DFT results

Calculations on Ag2CdGeS4 in I-42m with r2SCAN yield a density of 4.77 g/cm³, an energy above competing phases of 15 meV/atom and a cohesive energy of 3.25 eV/atom. In the lab, Ag2CdGeS4 (orthorhombic) shows a density of 4.827 g/cm³ (calculated from X-ray cell).
Calculations on Li2OsO4 in I41md with r2SCAN yield a density of 6.85 g/cm³, an energy above competing phases of 44 meV/atom and a cohesive energy of 4.83 eV/atom.
Calculations on HfB2O5 in Pnnm with r2SCAN yield an electronic permittivity by r2SCAN of 3.12.
Calculations on GdMgTl in P63/mmc with PBE yield a formation energy of -0.31 eV/atom.
Calculations on RbCuSiP2 in P2/m with the learned potential PET-MAD, at its own relaxed structure and not DFT's yield a volume, as a learned potential alone relaxes it of 29.23 Å³ per atom, a formation energy, as a learned potential alone relaxes it of -0.239 eV per atom and an energy above rivals, as a learned potential alone relaxes it of 165 meV per atom.
With PBE, we obtain for Heusler TmNi2Sn (remark: 4f moments left out) a magnetic moment of 0.00 μB/atom.
Calculations on TlOBr in R-3m with vdW-DF3-opt2 yield a calculated band gap of a free layer of 0.75 eV.
Calculations on RbPuO4 in Pmmm with r2SCAN yield a formation energy of -2.34 eV/atom.
With PBE, we obtain for Cs2CaBi3 in P63/mmc a calculated band gap of 0.00 eV.
With PBE, we obtain for pyrite-type SiO2 in Pa-3 a formation energy of -2.21 eV/atom. When SiO2 (alpha, P3121) is measured, the formation enthalpy is -910.94 kJ/mol (298 K).
With PBE, we obtain for CuCr2O7 in C2/c a largest atomic moment of 0.57 μB, a magnetisation of 0.00 T and a lead of parallel spins over the best other order of 0.0 meV per magnetic atom.
Calculations on Li5Fe2Cr3O10 in C2/m with PBE yield a largest atomic moment of 3.61 μB, a magnetisation of 0.00 T and a lead of parallel spins over the best other order of -152 meV per magnetic atom.
Calculations on TlAlTe2 in I4/mcm with r²SCAN+rVV10 yield a density of 6.52 g/cm³, an energy above competing phases of -100 meV/atom and a cohesive energy of 3.33 eV/atom.
Calculations on calcium superoxide (Ca(O2)2) in P4/mmm with r2SCAN yield a formation energy of -1.20 eV/atom.
With PBE, we obtain for iodine (I) in P3121 a formation energy of 0.01 eV/atom.
Calculations on LaSnSi in Cmcm with r2SCAN yield a shear modulus of 35 GPa and a Young's modulus of 90 GPa.
Calculations on BaCuAuH in P3m1 with r2SCAN yield a volume of 20.7 Å³/atom.
With r²SCAN+U, we obtain for VSb2O6(OH) in P-1 a shear modulus of 54 GPa and a Young's modulus of 144 GPa.
With PBE, we obtain for Ni2CoF6 in P312 a density of 4.69 g/cm³, an energy above competing phases of 32 meV/atom and a cohesive energy of 4.07 eV/atom.
With r²SCAN+rVV10, under hydrostatic pressure, we obtain for antimony(III) oxide (Sb2O3) in P21 a bulk modulus under hydrostatic pressure of 22 GPa.
Calculations on vanadium phosphorus trisulfide (VPS3) in C2/m with r²SCAN+rVV10 yield a volume of 19.3 Å³/atom.
Calculations on Sr2MnTeO6 in Fm-3m with r²SCAN with spin-orbit coupling in second variation yield an orbital moment of the most magnetic atom in r2SCAN of 0.000 μB.
With r²SCAN+U, we obtain for Ba2MnNbO6 in I4/mmm a density of 6.40 g/cm³ and an energy above competing phases of 1 meV/atom.
With r2SCAN, we obtain for Ta2CrB6 in P6/mmm a density of 10.09 g/cm³, a cohesive energy of 6.88 eV/atom and a states at Fermi level of 0.20 per eV per atom.
Calculations on BiZnPd2O6 in Cccm with r²SCAN+rVV10 yield a volume of 11.9 Å³/atom.
Calculations on sodium lutetium fluoride (NaLuF4) in P3 with r²SCAN0 yield a calculated band gap of 11.11 eV.
With r²SCANh, we obtain for CoCrN2 in I-42d a calculated band gap of 0.00 eV.
Calculations on CsTiF4 in Pmna with r²SCAN+U yield a volume of 17.6 Å³/atom. When CsTiF4 (P4/nmm) is measured, the volume is 16.91 Å³/atom (diffraction).
Calculations on BaRu2O6 in Amm2 with r2SCAN yield a largest atomic moment of 1.20 μB and a magnetisation of 0.00 T.
With r2SCAN, we obtain for Ni2O(PO4) in I41/amd a formation energy of -1.71 eV/atom.
Calculations on TlCl2 in I-42m with HSE06 yield a calculated least direct gap of 3.45 eV.
Calculations on K8Ni2Mo3O16 in C2 with r²SCAN+U yield a volume of 19.3 Å³/atom.